rhombohedral MoCo (R-3m), -0.75% isotropic strain within the (0001) plane | GGA-PBE | ε⊥ (normal to the (0001) plane): 0.385 %
monoclinic InGaAl₄N₆ (Cm) | GGA-PBEsol | theoretical band gap Eg: 2.27 eV
rhombohedral BaZnF₂Cl₂ (R-3m) | PET-MAD-S 1.6+D3(BJ) (machine-learned potential) | atomic volume: 23.2 Å³/atom
orthorhombic Ba₂TiPbO₆ (Amm2) | GGA-PBEsol | B0: 111 GPa
monoclinic SiGe (Cm), -0.8% isotropic strain within the (001) plane | HSE06@PBE | theoretical band gap Eg: 1.06 eV; vs experimental value: Si0.5Ge0.5 (alloy, amorphous): optical gap 1.43 eV (film, hydrogenated a-Si,Ge:H, about 50 at.% Ge, magnetron sputtered, Tauc plot)
rhombohedral InGa₃P₄ (R3m), -3% isotropic strain within the (0001) plane | GFN1-xTB (tight binding) | atomic volume: 22.2 Å³/atom
KLaSn2Se6 (P4/mmm) | PET-OMat-S (machine-learned potential) | lowest optical phonon frequency at Γ (imaginary shown as negative): -53.36 1/cm
Cd5S2Se2Te (I-4m2) | GGA-PBEsol | atomic volume: 27.8 Å³/atom
V₂MoReS₈, freestanding sheet, uniaxial strain of +4.5% in the sheet plane, transverse to the shortest primitive vector | r²SCAN | WF: 5.91 eV
hexagonal Sr₂Ag₂AsSb (P-6m2) | PET-MAD-S 1.6 (machine-learned potential) | lowest optical phonon frequency at Γ (imaginary shown as negative): 40.00 1/cm
trigonal CdHgSeTe (P3m1) | revPBE+D3(BJ) (remark: without LO-TO splitting) | highest Γ-point phonon frequency: 167 1/cm
15R-ZnS (R3m), -1% uniaxial strain along [1-100] | PBE+D3(BJ) | atomic volume: 19.5 Å³/atom; vs experimental value: unstrained ZnS (15-layer polytype, R3m): volume 19.85 Å³/atom (diffraction)
hexagonal SnC (P6₃mc) | r²SCAN | theoretical smallest direct gap: 1.144 eV
trigonal TaNbCN (P3m1), +1.2% isotropic strain within the (11-20) plane | GGA-PBEsol | atomic volume: 13.4 Å³/atom
monoclinic HgZnS₂ (Cm) | PET-OMAD-S (machine-learned potential) | E_form: -0.49 eV per atom
BeCd3O4 (P3m1) | LDA (remark: doubtful: it includes the strain energy of another functional's geometry) | E_form: -1.55 eV per atom